| Compound | Symmetry | System | Method | Remark | Volume [Å³/atom] | experimental value |
|---|---|---|---|---|---|---|
| ordered In0.2Ga0.6Al0.2As | Imm2, orthorhombic | - | PBEsol | - | 24 | - |
| ordered Hg0.4Zn0.6S0.6Te0.4 | R3m, rhombohedral | - | PET-MAD-S 1.6 (machine-learned potential) | - | 26 | - |
| Co3NiPd2Pt2 | C2/m, monoclinic | - | EAM (force field) | - | 13 | - |
| MgO3Sn | Pnma, orthorhombic | - | SevenNet-l3i5 (machine-learned potential) | - | 11 | - |
| Sn5GeSi3C3 | Cm | -1% biaxial strain in the (010) plane | CHGNet 0.3.0 (machine-learned potential) | - | 20 | - |
| ordered Ge0.75Si0.25 | R3m, rhombohedral | +2% biaxial strain in the (0001) plane | HSE06 | - | 23 | - |
| HfSiTa | P4/nmm, tetragonal | - | MS2 | - | 17 | - |
| Ba2H2Se | P-3m1, trigonal | at 8 GPa | r2SCAN | - | 23 | - |
| La4NiGa3 | Pmm2 | - | SG4 | - | 25 | - |
| BeCdSe2 | Cm, monoclinic | - | PBEsol | - | 22 | - |
| CdIn2Zr | P4/mmm, tetragonal | - | MACE-MPA-0 (machine-learned potential) | - | 22 | - |
| Co4ScZn | F-43m, cubic | +1.5% uniaxial strain along [111] | r2SCAN | - | 13 | - |
| Ag3Ca2Ga | Cm, monoclinic | - | r2SCAN | - | 22 | - |
| Mn2HfGeN4 | Cm | - | PBEsol | not the ground state | 14 | - |
| MoS3 | Imma | -1% biaxial strain in the (001) plane | r2SCAN+SOC | - | 19 | - |
| rock-salt OSr | - | - | PBEsol | - | 17 | volume 17.01 Å³/atom (diffraction) |